Computed values

GGA-PBEsol predicts that V4C3Si (P63/mmc) has a mass per unit volume of 5.617 g/cm3, an average nearest-neighbour interatomic distance of 2.088 Å, an a-axis length of 2.905 Å, a c-axis lattice parameter of 21.67 Å and a mean distance between the V site and its first-shell neighbors of 2.040 Å.

GGA-PBEsol gives MnCoSn2 (P2/m) a mass per unit volume of 8.442 g/cm3, an average nearest-neighbour interatomic distance of 2.597 Å, an a-axis length of 5.237 Å, a b-axis lattice constant of 4.352 Å, a c-axis lattice parameter of 9.097 Å and an interaxial angle β in the conventional cell of 91.24 °.

GGA-PBEsol gives MnAs2O4 (P42/mbc) (remark: not the ground state) a mass per unit volume of 4.238 g/cm3, an average nearest-neighbour interatomic distance of 1.843 Å, an a-axis length of 8.548 Å, a c-axis lattice parameter of 5.766 Å and an average Mn-site bond length (6 nearest neighbors) of 2.134 Å.

PBE+D3(BJ) predicts that VSSe (P-6m2) has a mass per unit volume of 5.043 g/cm3, an average nearest-neighbour interatomic distance of 2.413 Å, an a-axis length of 3.216 Å, a c-axis lattice parameter of 11.91 Å and an average V-site bond length (6 nearest neighbors) of 2.413 Å.

GGA-PBE predicts that zincblende CdS (F-43m) has a mass per unit volume of 4.588 g/cm3, an average nearest-neighbour interatomic distance of 2.570 Å, an a-axis length of 5.936 Å and an average S-site bond length (4 nearest neighbors) of 2.570 Å. As measured, CdS (F-43m) has a density of 4.82 g/cm³ (cubic) and a = 5.832 Å (cubic, 300 K).

GGA-PBE predicts that 4H diamond (C) (P63/mmc) has a mass per unit volume of 3.510 g/cm3, an average nearest-neighbour interatomic distance of 1.542 Å, an a-axis length of 2.516 Å, a c-axis lattice parameter of 8.296 Å and a smallest separation between any carbon atom and another atom of 1.542 Å. In the lab, C (phase not stated) shows a density of 3.52 g/cm³ (denser of two forms listed).

GGA-PBEsol predicts that PbGe5C6 (P3m1) has a mass per unit volume of 6.876 g/cm3, an average nearest-neighbour interatomic distance of 1.996 Å, an a-axis length of 3.309 Å, a c-axis lattice parameter of 16.36 Å and an average Ge-site bond length (4 nearest neighbors) of 2.007 Å.

GGA-PBE gives GaSb2PAs2 (I-4m2) a mass per unit volume of 4.798 g/cm3, an average nearest-neighbour interatomic distance of 2.623 Å, an a-axis length of 4.039 Å, a c-axis lattice parameter of 20.96 Å and an average Sb-site bond length (4 nearest neighbors) of 2.767 Å.

GGA-PBEsol gives MgB2TiO6 (R-3) a mass per unit volume of 3.469 g/cm3, an average nearest-neighbour interatomic distance of 1.515 Å, an a-axis length of 4.657 Å, a c-axis lattice parameter of 14.51 Å and an average Mg-site bond length (6 nearest neighbors) of 2.119 Å.

GGA-PBEsol gives Sn3Ti3P8 (P-6) (1 GPa) a mass per unit volume of 3.882 g/cm3, an average nearest-neighbour interatomic distance of 2.432 Å and an average Ti-site bond length (4 nearest neighbors) of 2.416 Å.

GGA-PBEsol gives CsAlSe2 (Fd-3m) a mass per unit volume of 3.458 g/cm3, an average nearest-neighbour interatomic distance of 2.843 Å, an a-axis length of 10.69 Å and an average Se-site bond length (2 nearest neighbors) of 2.314 Å.

GGA-PBEsol predicts that InB3N4 (P3m1) has a mass per unit volume of 5.356 g/cm3, an average nearest-neighbour interatomic distance of 1.605 Å, an a-axis length of 2.753 Å, a c-axis lattice parameter of 9.600 Å and an average B-site bond length (4 nearest neighbors) of 1.637 Å.

GGA-PBEsol gives Sc3TaO7 (C2221) a mass per unit volume of 5.587 g/cm3, an average nearest-neighbour interatomic distance of 2.015 Å, an a-axis length of 7.205 Å, a b-axis lattice constant of 9.991 Å, a c-axis lattice parameter of 7.065 Å and a mean distance between the Sc site and its first-shell neighbors of 2.195 Å.

GGA-PBE gives ZrSiGe2 (P3m1) a mass per unit volume of 4.373 g/cm3, an average nearest-neighbour interatomic distance of 2.516 Å, an a-axis length of 4.025 Å, a c-axis lattice parameter of 21.48 Å and an average Zr-site bond length (4 nearest neighbors) of 2.648 Å.

PBE+D3(BJ) predicts that CaMgCl4 (C2/m) (ordering with C2/m symmetry, 50% of pairs unlike) has a mass per unit volume of 2.296 g/cm3, an average nearest-neighbour interatomic distance of 2.575 Å, an a-axis length of 13.32 Å, a b-axis lattice constant of 7.694 Å, a c-axis lattice parameter of 11.64 Å and an interaxial angle β in the conventional cell of 90.11 °.

GGA-PBE predicts that AlNbO4 (Imm2) has a mass per unit volume of 3.004 g/cm3, an average nearest-neighbour interatomic distance of 1.836 Å, an a-axis length of 3.815 Å, a b-axis lattice constant of 6.022 Å, a c-axis lattice parameter of 8.850 Å and an average Al-site bond length (5 nearest neighbors) of 1.870 Å.

GGA-PBE predicts that BaPbSn2O6 (P4/nbm) has a mass per unit volume of 7.830 g/cm3, an average nearest-neighbour interatomic distance of 2.218 Å, an a-axis length of 5.852 Å and a c-axis lattice parameter of 8.397 Å.

GGA-PBE predicts that Ga4TeSe2S (Cm) has a mass per unit volume of 4.872 g/cm3, an average nearest-neighbour interatomic distance of 2.552 Å, an a-axis length of 11.07 Å, a b-axis lattice constant of 6.368 Å, a c-axis lattice parameter of 7.865 Å and an interaxial angle β in the conventional cell of 132.8 °.

GGA-PBE gives LiNiSn2 (P-3m1) a mass per unit volume of 6.218 g/cm3, an average nearest-neighbour interatomic distance of 2.644 Å, an a-axis length of 4.142 Å, a c-axis lattice parameter of 5.446 Å and an average Ni-site bond length (8 nearest neighbors) of 2.644 Å.

PBE+D3(BJ) gives NbW3S8 (Imm2) a mass per unit volume of 7.071 g/cm3, an average nearest-neighbour interatomic distance of 2.413 Å, an a-axis length of 3.191 Å, a b-axis lattice constant of 23.97 Å, a c-axis lattice parameter of 5.533 Å and an average Nb-site bond length (6 nearest neighbors) of 2.441 Å.

GGA-PBEsol gives ScFe2 (Fd-3m) a mass per unit volume of 6.500 g/cm3, an average nearest-neighbour interatomic distance of 2.558 Å, an a-axis length of 6.841 Å and an average Fe-site bond length (6 nearest neighbors) of 2.419 Å. When it is measured, a = 7.039 Å (diffraction).

GGA-PBEsol predicts that HfMoO5 (C2/m) (Cm order with 86% unlike pairs) has a mass per unit volume of 5.975 g/cm3, an average nearest-neighbour interatomic distance of 1.874 Å, an a-axis length of 7.709 Å, a b-axis lattice constant of 7.730 Å, a c-axis lattice parameter of 6.927 Å and an interaxial angle β in the conventional cell of 107.4 °.

GGA-PBE predicts that AlN has a mass per unit volume of 3.190 g/cm3, an average nearest-neighbour interatomic distance of 1.904 Å, an a-axis length of 3.132 Å, a c-axis lattice parameter of 5.024 Å and an average Al-site bond length (4 nearest neighbors) of 1.907 Å. Measurements on it find a density of 3.25 g/cm³ (hexagonal, 293 K) and a = 3.11, c = 4.98 Å (wurtzite).

GGA-PBE predicts that RbAgCl2 (P-3m1) has a mass per unit volume of 3.858 g/cm3, an average nearest-neighbour interatomic distance of 2.965 Å, an a-axis length of 4.236 Å, a c-axis lattice parameter of 7.319 Å and an average Cl-site bond length (3 nearest neighbors) of 2.863 Å.